Simulation summary

As2Se3, I substituting for Se (site 1 of 3) in a sheet, 16.7% I by DFT-PBEsol -> a-axis lattice constant 3.721 Å, b-axis lattice constant 9.873 Å, z_max − z_min of the atomic positions 5.375 Å, average distance from the dopant atom to the nearest neighboring atom 3.012 Å, per-atom area change ΔA/A0 5.314 %
cubic TiWCu4 (F-43m, No. 216) by DFT-PBE -> a-axis lattice constant 6.842 Å
chalcopyrite NaPN2, Si-for-P substitution (Si_P), 1 in 8 by DFT-PBEsol -> a-axis lattice constant 4.988 Å, unit-cell edge length c 7.080 Å, average nearest-neighbor distance at the 4-coordinate dopant site 1.722 Å, per-atom volume change ΔV/V0 1.860 %
trigonal Ge2As2Te5 (P-3m1, No. 164), Al-for-Ge substitution (Al_Ge), 1 in 8 by rev-vdW-DF2 -> a-axis lattice constant 4.141 Å, unit-cell edge length c 16.62 Å, average nearest-neighbor distance at the 6-coordinate dopant site 2.888 Å, per-atom volume change ΔV/V0 -0.697 %
orthorhombic ordered SnS0.75Se0.25 (Imm2, No. 44), Bi-for-Sn substitution (Bi_Sn) (next to 5 S), 1 in 12 by rev-vdW-DF2 -> a-axis lattice constant 4.146 Å, b-axis lattice constant 8.236 Å, unit-cell edge length c 11.66 Å, average nearest-neighbor distance at the 5-coordinate dopant site 2.837 Å, per-atom volume change ΔV/V0 0.146 %
rhombohedral InGaO3 (R-3, No. 148) by DFT-PBEsol -> a-axis lattice constant 5.242 Å, unit-cell edge length c 14.12 Å, ρ 6.897 g/cm³, mean nearest-neighbour distance 1.988 Å, mean bond length at the In site for 6-fold coordination 2.194 Å
rhombohedral ordered InP0.8As0.2 (R3m, No. 160) by DFT-PBEsol -> a-axis lattice constant 4.187 Å, unit-cell edge length c 51.28 Å
chalcopyrite CuGaSe2 by DFT-PBEsol -> a-axis lattice constant 5.594 Å, unit-cell edge length c 11.10 Å; vs measured: a = 5.618 Å
B6C3SeS2, Sb-for-S substitution (Sb_S) in a sheet, 1 in 6 by DFT-PBEsol -> a-axis lattice constant 4.997 Å, z_max − z_min of the atomic positions 3.353 Å, average nearest-neighbor distance at the 3-coordinate dopant site 2.301 Å, per-atom area change ΔA/A0 0.622 %
Hf2CSn MAX phase (P6_3/mmc, No. 194), In-for-Sn substitution (In_Sn), 1 in 8 by DFT-r2SCAN -> a-axis lattice constant 3.329 Å, unit-cell edge length c 14.41 Å, average nearest-neighbor distance at the 12-coordinate dopant site 3.201 Å, per-atom volume change ΔV/V0 0.126 %
monoclinic ordered Zr0.5Ti0.5Si (P2_1/m, No. 11) by DFT-r2SCAN -> a-axis lattice constant 5.169 Å, b-axis lattice constant 3.712 Å, unit-cell edge length c 6.793 Å, β (conventional cell) 91.21 deg
B2SbAs (R3m) by DFT-r2SCAN -> a-axis lattice constant 3.560 Å, unit-cell edge length c 34.88 Å
trigonal HfTe2 (P-3m1, No. 164), Bi-for-Te substitution (Bi_Te), under -2% of biaxial strain in the (0001) plane, 1 in 18 by PBE+D3(BJ) -> a-axis lattice constant 3.811 Å, unit-cell edge length c 6.649 Å, average nearest-neighbor distance at the 3-coordinate dopant site 2.989 Å, per-atom volume change ΔV/V0 0.070 %
rhombohedral Au3AsS3 (R3c, No. 161) by DFT-PBEsol -> a-axis lattice constant 10.55 Å, unit-cell edge length c 8.975 Å, ρ 8.771 g/cm³, mean nearest-neighbour distance 2.308 Å, mean bond length at the As site for 3-fold coordination 2.347 Å
LiInTi2O6 (R3), Al substituting for In, 1 in 4 by DFT-PBEsol -> a-axis lattice constant 5.074 Å, unit-cell edge length c 14.06 Å, average nearest-neighbor distance at the 6-coordinate dopant site 1.968 Å, per-atom volume change ΔV/V0 -2.791 %
BaAu2 (P6/mmm) by DFT-r2SCAN -> a-axis lattice constant 4.834 Å, unit-cell edge length c 4.209 Å; vs measured: a = 4.804, c = 4.119 Å (diffraction)
BaTiO3 (Pmm2), F substituting for O (site 2 of 3), under +0.8% of biaxial strain in the (100) plane, 1 in 24 by DFT-PBEsol -> a-axis lattice constant 3.968 Å, b-axis lattice constant 3.987 Å, unit-cell edge length c 4.077 Å, average nearest-neighbor distance at the 2-coordinate dopant site 2.152 Å, per-atom volume change ΔV/V0 0.851 %
WVS3Se (P3m1), Sb substituting for Se, 1 in 4 by PBE+D3(BJ) -> a-axis lattice constant 3.151 Å, unit-cell edge length c 12.39 Å, average nearest-neighbor distance at the 3-coordinate dopant site 2.800 Å, per-atom volume change ΔV/V0 0.662 %
Li5In4, slab cut parallel to the (0001) plane, about 9 Å thick ({111} on the underlying cubic axes) by DFT-PBEsol -> a-axis lattice constant 4.716 Å, mean nearest-neighbour distance 2.858 Å, z_max − z_min of the atomic positions 7.696 Å
trigonal SbBN2 (P-3m1, No. 164) by rev-vdW-DF2 -> a-axis lattice constant 2.861 Å, unit-cell edge length c 15.87 Å
monoclinic SnSe2O6 (P2_1/c, No. 14), N-for-O substitution (N_O) (site 2 of 3), 8.33% N by DFT-PBEsol -> a-axis lattice constant 4.780 Å, b-axis lattice constant 8.661 Å, unit-cell edge length c 6.986 Å, average distance from the dopant atom to the nearest neighboring atom 1.795 Å, per-atom volume change ΔV/V0 -0.195 %
MgZnBr4 (P-1) by PBE+D3(BJ) -> a-axis lattice constant 3.777 Å, b-axis lattice constant 6.628 Å, unit-cell edge length c 6.544 Å, ρ 4.392 g/cm³, mean nearest-neighbour distance 2.639 Å, mean bond length at the Br site for 3-fold coordination 2.648 Å
SiGe (I-4m2), S substituting for Ge (next to 2 Ge and 2 Si), under -0.8% of biaxial strain in the (001) plane, 1 in 15 by DFT-PBEsol -> a-axis lattice constant 3.891 Å, unit-cell edge length c 16.86 Å, average nearest-neighbor distance at the 4-coordinate dopant site 2.472 Å, per-atom volume change ΔV/V0 0.368 %
hexagonal MoHfS4 (P-6m2, No. 187), Bi-for-S substitution (Bi_S) (next to 3 Mo), 25% Bi by PBE+D3(BJ) -> a-axis lattice constant 3.398 Å, unit-cell edge length c 12.49 Å, average nearest-neighbor distance at the 3-coordinate dopant site 2.986 Å, per-atom volume change ΔV/V0 8.514 %
orthorhombic ordered Cd0.5Zn0.5Se0.5S0.5 (Pmm2, No. 25), P-for-S substitution (P_S), 1 in 8 by DFT-PBE -> a-axis lattice constant 4.062 Å, b-axis lattice constant 4.120 Å, unit-cell edge length c 5.895 Å, average nearest-neighbor distance at the 4-coordinate dopant site 2.424 Å, per-atom volume change ΔV/V0 -0.004 %
rhombohedral MnS (R-3m, No. 166), Se-for-S substitution (Se_S), 1 in 14 by DFT-PBEsol -> a-axis lattice constant 3.587 Å, unit-cell edge length c 8.684 Å, average nearest-neighbor distance at the 6-coordinate dopant site 2.625 Å, per-atom volume change ΔV/V0 1.000 %
1T-HfSe2 (P-3m1, No. 164), Nb-for-Hf substitution (Nb_Hf), 1 in 9 by PBE+D3(BJ) -> a-axis lattice constant 3.681 Å, unit-cell edge length c 6.077 Å, average nearest-neighbor distance at the 6-coordinate dopant site 2.620 Å, per-atom volume change ΔV/V0 -2.181 %
CdZn2O3 (Imm2), In substituting for Zn, 1 in 10 by DFT-PBEsol -> a-axis lattice constant 3.330 Å, b-axis lattice constant 10.10 Å, unit-cell edge length c 4.764 Å, average nearest-neighbor distance at the 4-coordinate dopant site 2.083 Å, per-atom volume change ΔV/V0 2.488 %
tetragonal TiMoAg2Al4 (P4/mmm, No. 123) by DFT-PBEsol -> a-axis lattice constant 4.436 Å, unit-cell edge length c 6.315 Å
ZrGeTe4 (Cmc21) by DFT-r2SCAN -> a-axis lattice constant 4.034 Å, b-axis lattice constant 16.77 Å, unit-cell edge length c 11.15 Å, ρ 5.934 g/cm³, mean nearest-neighbour distance 2.739 Å, shortest nearest-neighbor distance 2.694 Å; vs measured: a = 3.979, b = 15.93, c = 10.996 Å (150 K, diffraction, on the paper's own axes)
trigonal InGa2As2Bi (P3m1, No. 156) by DFT-PBE -> a-axis lattice constant 4.273 Å, unit-cell edge length c 10.94 Å
trigonal TiSSe (P3m1, No. 156) by PBE+D3(BJ) -> a-axis lattice constant 3.415 Å, unit-cell edge length c 5.737 Å